{"compound": "orthorhombic SrAgO2", "space_group": "No. 65", "method": "MACE-MPA-0 (machine-learned potential)", "remark": "without LO-TO splitting", "highest-frequency Γ mode without LO–TO splitting [cm^-1]": 401}
{"compound": "orthorhombic LiGaSSe", "space_group": "No. 24", "system": "(010) in-plane biaxial strain of -3%, no out-of-plane cell relaxation", "method": "HSE", "remark": "without LO-TO splitting", "highest-frequency Γ mode without LO–TO splitting [cm^-1]": 414}
{"compound": "alpha-ZnCl2", "method": "GGA-PBEsol", "remark": "without LO-TO splitting", "highest-frequency Γ mode without LO–TO splitting [cm^-1]": 303}
{"compound": "monoclinic CoBr3", "space_group": "No. 12", "method": "r2SCAN+rVV10", "remark": "without LO-TO splitting", "highest-frequency Γ mode without LO–TO splitting [cm^-1]": 303}
{"compound": "NbW2C2", "space_group": "R-3m", "method": "GGA-PBEsol", "remark": "without LO-TO splitting", "highest-frequency Γ mode without LO–TO splitting [cm^-1]": 675}
{"compound": "tetragonal MgInBr2Cl", "space_group": "No. 123", "method": "SevenNet-0 (machine-learned potential)", "remark": "without LO-TO splitting", "highest-frequency Γ mode without LO–TO splitting [cm^-1]": 272}
{"compound": "cubic InTaF6", "space_group": "No. 225", "method": "LDA", "remark": "without LO-TO splitting", "highest-frequency Γ mode without LO–TO splitting [cm^-1]": 693}
{"compound": "tetragonal MgHfZn", "space_group": "No. 107", "method": "GGA-PBEsol", "remark": "without LO-TO splitting", "highest-frequency Γ mode without LO–TO splitting [cm^-1]": 237}
{"compound": "anti-CdI2-type Ti2O", "method": "PET-OMAD-S (machine-learned potential)", "remark": "without LO-TO splitting", "highest-frequency Γ mode without LO–TO splitting [cm^-1]": 514}
{"compound": "Ti2GeSSe5", "space_group": "P3m1", "method": "r2SCAN+rVV10", "remark": "without LO-TO splitting", "highest-frequency Γ mode without LO–TO splitting [cm^-1]": 364}
{"compound": "rhombohedral HgGa4Sb4Te", "space_group": "No. 160", "system": "uniaxial [11-20] strain of +2%", "method": "GGA-PBEsol", "remark": "without LO-TO splitting", "highest-frequency Γ mode without LO–TO splitting [cm^-1]": 214}
{"compound": "tetragonal RbIn4I5", "space_group": "No. 87", "system": "(001) in-plane biaxial strain of +2.25%, no out-of-plane cell relaxation", "method": "HSE", "remark": "without LO-TO splitting", "highest-frequency Γ mode without LO–TO splitting [cm^-1]": 97}
{"compound": "Ag2ZnPbTe4", "space_group": "I-42m", "method": "PET-MAD-S 1.6 (machine-learned potential)", "remark": "without LO-TO splitting", "highest-frequency Γ mode without LO–TO splitting [cm^-1]": 188}
{"compound": "rhombohedral F", "space_group": "No. 166", "method": "rVV10", "remark": "without LO-TO splitting", "highest-frequency Γ mode without LO–TO splitting [cm^-1]": 905}
{"compound": "orthorhombic LiFeSeS", "space_group": "No. 24", "method": "SevenNet-l3i5 (machine-learned potential)", "remark": "not the ground state; without LO-TO splitting", "highest-frequency Γ mode without LO–TO splitting [cm^-1]": 332}
{"compound": "Sr2Sc2O5", "space_group": "C2/m", "method": "r²SCAN", "remark": "without LO-TO splitting", "highest-frequency Γ mode without LO–TO splitting [cm^-1]": 610}
{"compound": "orthorhombic MoP2", "space_group": "No. 36", "system": "(100) plane strained biaxially by -1%", "method": "GGA-PBEsol", "remark": "without LO-TO splitting", "highest-frequency Γ mode without LO–TO splitting [cm^-1]": 545}
{"compound": "orthorhombic Ti2V3", "space_group": "No. 69", "method": "r²SCAN", "remark": "without LO-TO splitting", "highest-frequency Γ mode without LO–TO splitting [cm^-1]": 251}
{"compound": "hexagonal ScHBr2", "space_group": "No. 194", "method": "vdW-DF-C09", "remark": "without LO-TO splitting", "highest-frequency Γ mode without LO–TO splitting [cm^-1]": 1114}
{"compound": "TaNO", "space_group": "C2/m", "method": "GGA-PBEsol", "remark": "without LO-TO splitting", "highest-frequency Γ mode without LO–TO splitting [cm^-1]": 949, "experiment": "TaNO (P21/c): highest zone-centre phonon = 835 cm⁻¹ (powder, Raman at ambient conditions)"}
{"compound": "In3Al2NAs4", "space_group": "R3m", "method": "GGA-PBEsol", "remark": "without LO-TO splitting", "highest-frequency Γ mode without LO–TO splitting [cm^-1]": 487}
{"compound": "In4SSe3Te2", "space_group": "R3m", "system": "on the lattice of Sb4SSe3Te2", "method": "r2SCAN+D3(BJ)", "remark": "without LO-TO splitting", "highest-frequency Γ mode without LO–TO splitting [cm^-1]": 235}
{"compound": "rhombohedral YZnAsO", "space_group": "No. 166", "method": "GGA-PBEsol", "remark": "without LO-TO splitting", "highest-frequency Γ mode without LO–TO splitting [cm^-1]": 453}
{"compound": "orthorhombic WTiSiGe3", "space_group": "No. 38", "method": "GGA-PBEsol", "remark": "without LO-TO splitting", "highest-frequency Γ mode without LO–TO splitting [cm^-1]": 307}
{"compound": "orthorhombic BaSrZnGe", "space_group": "No. 38", "method": "GGA-PBEsol", "remark": "without LO-TO splitting", "highest-frequency Γ mode without LO–TO splitting [cm^-1]": 172}
{"compound": "cubic MgTiRhIn", "space_group": "No. 216", "method": "r²SCAN", "remark": "without LO-TO splitting", "highest-frequency Γ mode without LO–TO splitting [cm^-1]": 313}
{"compound": "tetragonal Co2VSi3", "space_group": "No. 115", "method": "r²SCAN", "remark": "without LO-TO splitting", "highest-frequency Γ mode without LO–TO splitting [cm^-1]": 403}
{"compound": "orthorhombic NaLi2S9", "space_group": "No. 44", "method": "GGA-PBEsol", "remark": "without LO-TO splitting", "highest-frequency Γ mode without LO–TO splitting [cm^-1]": 548}
{"compound": "cubic MnNb", "space_group": "No. 221", "method": "PET-OMAD-S (machine-learned potential)", "remark": "without LO-TO splitting", "highest-frequency Γ mode without LO–TO splitting [cm^-1]": 217}
{"compound": "tetragonal NiPt5Fe2", "space_group": "No. 139", "system": "(001) plane strained biaxially by -1.2%", "method": "GGA-PBEsol", "remark": "without LO-TO splitting", "highest-frequency Γ mode without LO–TO splitting [cm^-1]": 238}
{"compound": "orthorhombic Sr2OI2", "space_group": "No. 72", "system": "(100) plane strained biaxially by -1%", "method": "r²SCAN", "remark": "without LO-TO splitting", "highest-frequency Γ mode without LO–TO splitting [cm^-1]": 457}
{"compound": "rhombohedral RbBaSrO6I", "space_group": "No. 146", "method": "GGA-PBEsol", "remark": "without LO-TO splitting", "highest-frequency Γ mode without LO–TO splitting [cm^-1]": 672}